Simulation summary

linear response in r²SCAN run on Al4BeB7 (#187), spin-orbit: if heavy finished: electron-phonon coupling constant = 0.37
linear response in PBEsol run on MoVSc2C4 (#166) finished: electron-phonon coupling constant = 0.45
linear response in r²SCAN run on Al3Ca (#194), spin-orbit: if heavy finished: electron-phonon coupling constant = 0.52
linear response in r²SCAN run on Nb2ScCN2 (#164), spin-orbit: if heavy finished: electron-phonon coupling constant = 0.85
linear response in r²SCAN run on TcMo2 (#139) finished: electron-phonon coupling constant = 1.20
linear response in PBEsol run on holmium monosulfide (#225) finished: electron-phonon coupling constant = 0.61
linear response in r²SCAN run on Nb2Zr (#194) finished: electron-phonon coupling constant = 0.91
linear response in r²SCAN run on MoV7Nb3Ti (#160), spin-orbit: if heavy finished: electron-phonon coupling constant = 0.79
linear response in PBEsol run on Mo7Si (#200) finished: electron-phonon coupling constant = 0.85
linear response in r²SCAN run on ScAsS (#156), spin-orbit: if heavy finished: electron-phonon coupling constant = 0.45
linear response in r²SCAN run on MoMgB4 (#191), spin-orbit: if heavy finished: electron-phonon coupling constant = 0.34
linear response in PBEsol run on Pd4BH2 (#65) finished: electron-phonon coupling constant = 0.39
linear response in r²SCAN run on Tc6MoC (#156) finished: electron-phonon coupling constant = 1.01
linear response in PBEsol run on NiTh2C2 (#139) finished: electron-phonon coupling constant = 0.22
linear response in r²SCAN run on NbB2 (I41/amd), spin-orbit: if heavy finished: electron-phonon coupling constant = 0.69; vs experimental value: NbB2 (P6/mmm): electron–phonon coupling constant = 0.36 (polycrystal, by McMillan's formula, McMillan formula from calorimetric Tc and Debye temperature)
linear response in r²SCAN run on AlSc3B (#221), spin-orbit: if heavy finished: electron-phonon coupling constant = 0.76
linear response in r²SCAN run on Pd3S2 (#155), spin-orbit: if heavy finished: electron-phonon coupling constant = 0.30
linear response in r²SCAN run on rock-salt titanium monocarbide (#225) finished: electron-phonon coupling constant = 0.21
linear response in r²SCAN run on Ti4Be3N6 (#160) finished: electron-phonon coupling constant = 0.58
linear response in PBEsol run on Ca4Ta3NbN8 (R-3m) finished: electron-phonon coupling constant = 0.89
linear response in r²SCAN run on Ru2PaY2 (#15) finished: electron-phonon coupling constant = 1.32
linear response in r²SCAN run on ordered K0.5Li0.5C6 (#191), spin-orbit: if heavy finished: electron-phonon coupling constant = 0.56
linear response in r²SCAN run on NbTi3N4 (#166) finished: electron-phonon coupling constant = 0.53
linear response in r²SCAN run on ScTc2 (Fd-3m) finished: electron-phonon coupling constant = 1.19